LDA run on ScGaN2 (space group P4/mmm), on the lattice of ScInN2 finished: shear modulus (Hill average) = 90.89 GPa, Young's modulus (Hill average) = 217.0 GPa, elastic constant C11 = 295.4 GPa, elastic constant C12 = -21.59 GPa, elastic constant C13 = 88.22 GPa, elastic constant C33 = 163.2 GPa
PBEsol run on WMo2Si6 (space group C222) finished: shear modulus (Hill average) = 159.6 GPa, Young's modulus (Hill average) = 387.5 GPa, Poisson's ratio (Hill average) = 0.214, longitudinal speed of sound in a polycrystal = 7.609 km/s, transverse speed of sound in a polycrystal = 4.588 km/s, elastic Debye temperature = 638.3 K
PET-OMat-S (machine-learned potential) run on HfSi5N8 (space group I-4, no. 82) (remark: doubtful: the cell is unstable against strain in DFT) finished: shear modulus (Hill average) = 64.08 GPa, Young's modulus (Hill average) = 175.2 GPa, elastic constant C11 = 268.6 GPa, elastic constant C12 = 249.7 GPa, elastic constant C13 = 170.7 GPa, elastic constant C33 = 272.5 GPa
PET-OMat-S (machine-learned potential) run on ordered Sn0.5Ge0.5S (space group Cm, no. 8) finished: shear modulus (Hill average) = 19.66 GPa, Young's modulus (Hill average) = 49.55 GPa, Poisson's ratio (Hill average) = 0.260, longitudinal speed of sound in a polycrystal = 3.657 km/s, transverse speed of sound in a polycrystal = 2.082 km/s, elastic Debye temperature = 240.9 K
SevenNet-l3i5 (machine-learned potential) run on cubic aluminum antimonide finished: shear modulus (Hill average) = 16.29 GPa, Young's modulus (Hill average) = 43.71 GPa, elastic constant C11 = 61.77 GPa, elastic constant C12 = 38.25 GPa, elastic constant C44 = 20.25 GPa, Poisson's ratio (Hill average) = 0.342 [measured: shear modulus = 32.5 GPa (isotropic average), Young's modulus = 79.4 GPa (zincblende, isotropic polycrystal average), C11 = 89.39 GPa (sphalerite, 300 K, ultrasonic wave propagation), C12 = 44.27 GPa (single crystal, 300 K), C44 = 40.8 GPa, Poisson's ratio = 0.26 (polycrystal, 298 K)]
PBE run on ordered Cd0.5Zn0.5Te (space group P3m1, no. 156) finished: shear modulus (Hill average) = 15.21 GPa, Young's modulus (Hill average) = 40.27 GPa, elastic constant C11 = 57.09 GPa, elastic constant C12 = 30.50 GPa, elastic constant C13 = 23.36 GPa
MACE-MPA-0 (machine-learned potential) run on LuSiGeNbO8 (space group I-4m2, no. 119) finished: shear modulus (Hill average) = 80.91 GPa, Young's modulus (Hill average) = 214.1 GPa, elastic constant C11 = 358.1 GPa, elastic constant C12 = 75.58 GPa, elastic constant C13 = 139.3 GPa, elastic constant C33 = 405.3 GPa
PBE+D3(BJ) run on ordered In0.5Ga0.5S (space group R3m, no. 160), on the lattice of InGaSe2 finished: shear modulus (Hill average) = 11.44 GPa, Young's modulus (Hill average) = 25.84 GPa, elastic constant C11 = 60.77 GPa, elastic constant C12 = 10.72 GPa, elastic constant C13 = 1.06 GPa
PET-OMat-S (machine-learned potential) run on ordered W0.5Mo0.5GeSi (space group P4mm, no. 99) finished: shear modulus (Hill average) = 139.6 GPa, Young's modulus (Hill average) = 333.4 GPa, elastic constant C11 = 327.0 GPa, elastic constant C12 = 124.8 GPa, elastic constant C13 = 85.35 GPa, elastic constant C33 = 391.1 GPa
PET-MAD-S 1.6 (machine-learned potential) run on In4P2BiSb (space group Cm) finished: shear modulus (Hill average) = 21.63 GPa, Young's modulus (Hill average) = 56.49 GPa, Poisson's ratio (Hill average) = 0.306, longitudinal speed of sound in a polycrystal = 3.670 km/s, transverse speed of sound in a polycrystal = 1.942 km/s, elastic Debye temperature = 206.1 K
MACE-MPA-0 (machine-learned potential) run on Mn6AgNi (space group P4/mmm, no. 123) finished: shear modulus (Hill average) = 59.49 GPa, Young's modulus (Hill average) = 145.7 GPa, elastic constant C11 = 125.7 GPa, elastic constant C12 = 55.85 GPa, elastic constant C13 = 75.28 GPa, elastic constant C33 = 134.5 GPa
MACE-MPA-0 (machine-learned potential) run on PtPdNi2Ge4 (space group Pm, no. 6) finished: shear modulus (Hill average) = 45.55 GPa, Young's modulus (Hill average) = 121.8 GPa